First-principles data

| Crystal | Symmetry | System | Functional | Remark | Result | experiment |
|---|---|---|---|---|---|---|
| hafnium titanium nitride (Hf4Ti3N7) | R3m | - | DFT (r2SCAN) | - | lattice constant a 3.129 Å; cell parameter along the c axis 53.21 Å | - |
| rubidium strontium antimonide (RbSrSb) | P4/nmm | Si incorporated on the Sb sublattice, 1/8 substitution | hybrid DFT (HSE06) | - | lattice constant a 5.685 Å; cell parameter along the c axis 8.495 Å; average distance from the dopant site to its 5 nearest neighbors 3.267 Å; change in cell volume per atom -0.651 % | - |
| TlCoB2O6 | R-3 | - | DFT (r2SCAN) | - | lattice constant a 4.693 Å; cell parameter along the c axis 15.02 Å | - |
| orthorhombic CaZrO3 | Pnma | Hf incorporated on the Ca sublattice, 1/8 substitution | DFT (r2SCAN) | - | lattice constant a 5.766 Å; b-axis lattice constant 8.004 Å; cell parameter along the c axis 5.555 Å; average distance from the dopant site to its 8 nearest neighbors 2.365 Å; change in cell volume per atom -0.621 % | - |
| Nb2GaC MAX phase | - | - | DFT (r2SCAN) | - | lattice constant a 3.141 Å; cell parameter along the c axis 13.53 Å; crystal density 7.686 g cm⁻³; ⟨dNN⟩ 2.344 Å; C–neighbour distance averaged over the 6 closest atoms 2.184 Å | a = 3.13, c = 13.56 Å (powder), density = 7.73 g/cm³ |
| manganese platinum arsenide (MnPt5As) | P4/mmm | - | DFT-PBEsol | - | lattice constant a 3.922 Å; cell parameter along the c axis 7.044 Å; crystal density 16.93 g cm⁻³; ⟨dNN⟩ 2.589 Å; As–neighbour distance averaged over the 8 closest atoms 2.522 Å | a = 3.903, c = 7.091 Å (anti-CeCoIn5-type tetragonal, XRD) |
| TaCo4Cu | F-43m | Li substituting for Cu, 1 in 4 | DFT (r2SCAN) | - | lattice constant a 6.627 Å; average distance from the dopant site to its 16 nearest neighbors 2.798 Å; change in cell volume per atom 0.504 % | - |
| iron nickel zinc nitride (Fe2NiZnN) | P4/mmm | - | DFT (r2SCAN) | - | lattice constant a 3.767 Å; cell parameter along the c axis 3.809 Å | - |
| barium silver copper fluoride (BaAg2CuF8) | I-4 | - | DFT (r2SCAN) | - | lattice constant a 5.966 Å; cell parameter along the c axis 9.403 Å | - |
| Pb2RuBiO6 | P21/c | - | hybrid DFT (HSE06) | not the ground state | lattice constant a 5.637 Å; b-axis lattice constant 6.160 Å; cell parameter along the c axis 10.09 Å; crystal density 9.379 g cm⁻³; ⟨dNN⟩ 2.099 Å; interaxial angle β in the conventional cell 124.0 degrees | - |
| Cs4Cl3Br | Cmmm | I incorporated on the Cl sublattice (site 2 of 2), 1/12 substitution | hybrid DFT (HSE06) | - | lattice constant a 10.14 Å; b-axis lattice constant 14.35 Å; cell parameter along the c axis 5.064 Å; average distance from the dopant site to its 6 nearest neighbors 3.767 Å; change in cell volume per atom 2.058 % | - |
| Cu2ZnSnS3Se | P1 | - | hybrid DFT (HSE06) | - | lattice constant a 7.824 Å; b-axis lattice constant 10.31 Å; cell parameter along the c axis 10.31 Å | - |
| Be4B | P4/nmm | - | DFT (r2SCAN) | - | lattice constant a 3.344 Å; cell parameter along the c axis 7.024 Å; crystal density 1.982 g cm⁻³; ⟨dNN⟩ 1.980 Å; shortest interatomic distance 1.924 Å | a = 3.38, c = 7.06 Å (295 K), density = 1.94 g/cm³ (tetragonal, theoretical density) |
| Ta4Pd intermetallic | P-1 | - | DFT (r2SCAN) | - | lattice constant a 3.384 Å; b-axis lattice constant 5.346 Å; cell parameter along the c axis 5.351 Å; crystal density 15.82 g cm⁻³; ⟨dNN⟩ 2.813 Å; Pd–neighbour distance averaged over the 14 closest atoms 3.025 Å | - |
| francium silver antimonide (Fr5AgSb2) | R-3m | Sn incorporated on the Sb sublattice, 1/8 substitution | DFT (r2SCAN) | - | lattice constant a 6.641 Å; cell parameter along the c axis 30.97 Å; mean separation between the doped site and its nearest neighbour (NN) 2.703 Å; change in cell volume per atom 0.623 % | - |
| yttrium scandium aluminum nitride (Y2Sc2AlN5) | C2/m | - | DFT (r2SCAN) | - | lattice constant a 10.75 Å; b-axis lattice constant 3.219 Å; cell parameter along the c axis 7.974 Å; crystal density 4.986 g cm⁻³; ⟨dNN⟩ 2.223 Å; interaxial angle β in the conventional cell 118.3 degrees | - |
| zirconium tin silicide (Zr5Sn3Si) | P6_3/mcm | - | DFT (r2SCAN) | - | lattice constant a 8.676 Å; cell parameter along the c axis 5.877 Å | - |
| LiGaPb2O6 | P-31m | - | DFT (r2SCAN) | - | lattice constant a 5.387 Å; cell parameter along the c axis 4.701 Å; crystal density 8.251 g cm⁻³; ⟨dNN⟩ 2.054 Å; shortest interatomic distance 2.014 Å | - |
| Mo3Ni intermetallic | Pm-3n | - | DFT (r2SCAN) | - | lattice constant a 4.857 Å | - |
| gallium nitride (GaN) | - | film, in (110) orientation,, film thickness ~8 Å | DFT-PBEsol | - | lattice constant a 2.986 Å; b-axis lattice constant 4.223 Å; ⟨dNN⟩ 2.034 Å; thickness between the outermost atoms 5.828 Å | - |
| Cu2SiS3 | Imm2 | - | DFT (r2SCAN) | - | lattice constant a 3.634 Å; b-axis lattice constant 10.92 Å; cell parameter along the c axis 5.273 Å; crystal density 3.990 g cm⁻³; ⟨dNN⟩ 2.182 Å; Si–neighbour distance averaged over the 4 closest atoms 2.180 Å | Cu2SiS3 (wurtzite, P63mc): density = 3.81 g/cm³ (300 K, high-temperature allotrope) |
| Sn3Ge13 | Cm | Si substituting for Sn (site 3 of 3), 1 in 6 | DFT (r2SCAN) | - | lattice constant a 14.21 Å; b-axis lattice constant 8.243 Å; cell parameter along the c axis 7.114 Å; average distance from the dopant site to its 4 nearest neighbors 2.441 Å; change in cell volume per atom -1.941 % | - |
| CaWO4 | C2/c | S substituting for O, 1 in 16 | DFT (r2SCAN) | - | lattice constant a 7.612 Å; b-axis lattice constant 11.62 Å; cell parameter along the c axis 5.357 Å; mean separation between the doped site and its nearest neighbour (NN) 2.199 Å; change in cell volume per atom 5.816 % | - |
| La2Y2Zr3O12 | R-3 | - | hybrid DFT (HSE06) | - | lattice constant a 5.717 Å; cell parameter along the c axis 27.11 Å | - |